According to GGA-PBEsol, scandium tantalate (No. 115) (with the lattice vectors of AlTaO4) has an average distance from each atom to its closest neighbor of 1.989 angstrom and an average nearest-neighbor distance at the 4-coordinate Sc site of 2.023 angstrom.
At the GGA-PBE level, BaSrYTaO6 (F-43m) shows a theoretical minimum vertical band gap of 3.417 eV.
According to GGA-PBE, MnRuPt3Ni3 (No. 99) has an electronic DOS in a window of about ±0.2 eV centered on the Fermi energy of 1.248 states/eV per atom, a spin polarization near the Fermi level of -13.50 % and a max. atomic spin moment m_s of 3.598 μB.
According to r²SCAN, L12 LaPd3 (remark: doubtful) has an electronic DOS in a window of about ±0.2 eV centered on the Fermi energy of 0.230 states/eV per atom and a mean Fermi speed of 7.871 10⁵ m/s.
According to HSE06@PBE, a 2D sheet of AlIn4GaTe3Se3 (biaxial strain ε_∥ = -1.5%) (remark: doubtful) has an E_vac − E_VBM of 5.93 eV.
According to GGA-PBEsol, Ti2CN (P4/mmm) has a volume of 9.6 Å^3/atom.
At the GGA-PBE level, Li3GaAs2Mo2O14 (No. 2) shows a density of 4.182 g cm⁻³, an average distance from each atom to its closest neighbor of 1.801 angstrom, an a of 5.289 angstrom, a b lattice parameter of 5.509 angstrom, a length of lattice vector c of 9.716 angstrom and an average nearest-neighbor distance at the 6-coordinate Ga site of 1.995 angstrom.
According to GGA-PBEsol, Sc4In3N7 (No. 160) has an electron effective mass m* of 0.48 m0.
At the HSE06 level, Al5PAs4 (No. 119) shows a theoretical minimum vertical band gap of 2.284 eV.
At the MACE-MPA-0 (machine-learned potential) level, LaSm (No. 166) shows a K_0 of 29 GPa.
According to GGA-PBE, TaRuO4 (Cmmm) has a longitudinal sound velocity v_l (polycrystalline) of 6.297 km/s, a S-wave velocity of the polycrystalline material of 3.019 km/s and a Θ_D (elastic) of 447.6 K.
According to PBEsol+U, Pb2SnTiO6 (No. 99) has a theoretical band gap of 1.73 eV.
At the PET-OMAD-S (machine-learned potential) level, HfTaC2 (No. 8) shows an enthalpy of formation of -0.90 eV per atom.
According to GGA-PBEsol, KMgAs (No. 129) (remark: without LO-TO splitting) has a highest-frequency Γ mode without LO–TO splitting of 295 cm^-1.
According to GGA-PBEsol, In2Al2PBi3 (No. 25) ((010) in-plane biaxial strain of +1.2%) has an a of 4.525 angstrom, a b lattice parameter of 8.831 angstrom, a length of lattice vector c of 6.364 angstrom, a density of 6.147 g cm⁻³, an average distance from each atom to its closest neighbor of 2.631 angstrom and a min. Bi–1NN distance of 2.754 angstrom.
At the r2SCAN+D3(BJ) level, VOCl (Pmmn) (+0.75% biaxial strain in the (001) plane) shows a total magnetic moment per atom of 0.67 μ_B/atom.
At the LDA level, TaMoSe4 (P-3m1) (+1.5% biaxial strain in the (0001) plane) (remark: doubtful) shows an electronic DOS in a window of about ±0.4 eV centered on the Fermi energy of 0.356 states/eV per atom.
According to LDA, Al4GeO8 (No. 12) has a directionally averaged hole effective mass (harmonic mean) of 4.225 m0.
At the GGA-PBE level, Cs2AgInBr3Cl3 (No. 65) shows a theoretical band gap of 0.00 eV.
At the r²SCAN level, Ge8S3Se2Te3 (C2/m) (at 1.5 GPa) shows a volume of 22.6 Å^3/atom.
According to r²SCAN, SnGe3Si8 (No. 156) (remark: doubtful: so small a gap may close between the k-points) has a theoretical band gap of 0.08 eV.
At the LDA level, InGa4N5 (No. 44) shows a theoretical band gap of 1.08 eV. Measurements on InGa4N5 (alloy, P63mc) find a band gap of 2.58 eV (film, 51 nm, band-edge photoluminescence peak).
At the MACE-MPA-0 (machine-learned potential) level, PbGe2SiO8 (No. 5) shows a K_0 of 15 GPa.
At the PET-OMat-S (machine-learned potential) level, BaNbS3 (No. 194) shows an enthalpy of formation of -1.47 eV per atom.
At the PET-OMAD-S+D3(BJ) (machine-learned potential) level, In2GaSb3 (No. 44) shows a lowest optical phonon frequency at Γ (imaginary shown as negative) of 36.77 cm^-1.
According to PBE+D3(BJ), wurtzite indium phosphide (No. 186) has a volume of 25.6 Å^3/atom. When InP (F-43m) is measured, the volume is 25.41 Å³/atom (diffraction).
At the GGA-PBE level, zirconium germanate (No. 119) shows a volume of 13.0 Å^3/atom. In experiments on ZrGeO4 (I41/a), the volume is 10.41 Å³/atom (diffraction).
At the PET-OMat-S (machine-learned potential) level, HfMoN2 (No. 174) shows a K_0 of 274 GPa.
According to LDA, Al2PSb (P3m1) has a lowest optical phonon frequency at Γ (imaginary shown as negative) of 65.21 cm^-1.
At the SCAN level, HfSi2O6 (No. 5) shows a theoretical band gap of 5.75 eV.
At the GGA-PBE level, InGaSnO5 (P2/m) (-3% biaxial strain in the (001) plane) shows an a of 10.73 angstrom, a b lattice parameter of 3.161 angstrom, a length of lattice vector c of 12.35 angstrom, a density of 6.133 g cm⁻³, an average distance from each atom to its closest neighbor of 1.957 angstrom and a min. Sn–1NN distance of 1.999 angstrom.
According to RPBE, ScPb2BiO6 (No. 44) has an electron effective mass m* of 0.65 m0.